Calculated properties

At the r2SCAN level, Cu3Au-type PaIr3(111) shows a surface energy of 2.3 J/m2.
At the r2SCAN level, orthorhombic Ca2Pd2Bi(010) (Fdd2) shows a work function of 3.3 eV.
According to r2SCAN, rhombohedral BaTiO3(21-31) has a surface energy of 1.2 J/m2.
At the Boltzmann equation in r²SCAN+U, with Ca's mass set to 92.9 level, tetragonal CaMg30VO32 (P4/mmm) (temperature: 300, mass of: Ca, mass: 92.9) shows a mean width of the phonons, as a share of their frequency, at 300 K by the Boltzmann equation in r2SCAN+U, with one element's mass changed of 0.82 %, a share of the heat-carrying phonons' scattering that is by four-phonon collisions at 300 K by the Boltzmann equation in r2SCAN+U, with one element's mass changed of 3.3 % and a free path beyond which half of the heat is carried at 300 K by the Boltzmann equation in r2SCAN+U, with one element's mass changed of 205.6 nm.
At the HSEsol level, LaGaTe2 (P21/m) shows an electronic permittivity of 13.74, a lowest optical vibration at Γ of 58 cm⁻¹ and a highest vibration at Γ, with the longitudinal shift of 199 cm⁻¹.
At the phonons at Γ and the response to a field (r²SCAN+rVV10) level, monoclinic TlTeI3 (P21/c) (temperature: 900, bands: hse06, carriers: holes, doping: 19) shows a static permittivity, as AMSET was given it of 19.3 and a polar phonon's effective energy of 11 meV.
According to HSE06+D3, trigonal GeSe2 (P-3m1) has a calculated least direct gap of 1.17 eV, a density of 5.93 g/cm³ and an energy above competing phases of 106 meV/atom. In experiments on GeSe2 (P21/c), the band gap is 2.5 eV (crystalline). In experiments on GeSe2 (orthorhombic), the density is 4.345 g/cm³.
According to HSE06, on the structure from r²SCAN, of the electrons alone, at long wavelengths, RbCuO2 (Cmcm) has a refractive index in HSE06 of 1.853 and a birefringence in HSE06 of 0.848.
At the vdW-DF-cx level, rhombohedral Y2N (R-3m) shows a density of 5.19 g/cm³, an energy above competing phases of 59 meV/atom and a states at Fermi level of 0.71 per eV per atom.
According to r²SCAN+rVV10, orthorhombic Mg4Te3Se(010) (Pmn21) has an ionization energy of 6.0 eV.
According to r²SCAN, from the Fermi surface, orthorhombic Ba2Ag3Hg2 (Cmcm) has a mean plasma frequency of 3.21 eV.
At the r²SCAN's bands fitted to HSE06's (with spin-orbit coupling) level, γ-In2Se3 shows a band gap of the bands used, in HSE06 with spin-orbit coupling of 1.86 eV.
At the r2SCAN level, tetragonal CaFe4Al8 (I4/mmm) shows an energy of formation of -0.3 eV/atom.
According to r²SCAN+rVV10, for the best-conducting or the mean polarisation, trigonal InSb4Te7 (P-3m1) has a photon energy at which transitions between bands give an ε2 of 1 for the best-conducting or the mean polarisation of 0.33 eV.
At the r²SCAN+rVV10 level, zinc-blende InAs shows a volume of 28 Å³/atom. Measurements on it find a volume of 27.79 Å³/atom (diffraction).
At the r²SCANh level, orthorhombic BaHgS2 (Pmc21) shows a volume of 28 Å³/atom. In the lab, it shows a volume of 27.86 Å³/atom (296 K, diffraction).
At the HSE06 level, foordite (SnNb2O6) shows an energy of formation of -2.4 eV/atom.
At the r2SCAN level, orthorhombic LiBa2Al(CN2)4 (P212121) shows an electronic permittivity by r2SCAN of 3.15.
At the PBEsol level, trigonal Ca2YSe3 (P-3m1) shows a volume of 24 Å³/atom.
According to HSE06, lithium niobate-type MgTiO3 has a calculated band gap of 5.2 eV. As measured, MgTiO3 (geikielite, R-3) has a band gap of 3.7 eV.
According to r2SCAN, monoclinic Ca2Ge3O8 (C2/m) has an electronic permittivity by r2SCAN of 3.41.
According to r2SCAN, ZrFe4Al8 (I4/mmm) has a bulk modulus of 129 GPa.
At the r²SCAN+rVV10, from the Fermi surface level, tetragonal CeRu2Ge2 (I4/mmm) shows a mean plasma frequency of 3.32 eV.
At the rev-vdW-DF2 level, rhombohedral Cs2Li2As (R-3m) shows a volume of 39 Å³/atom.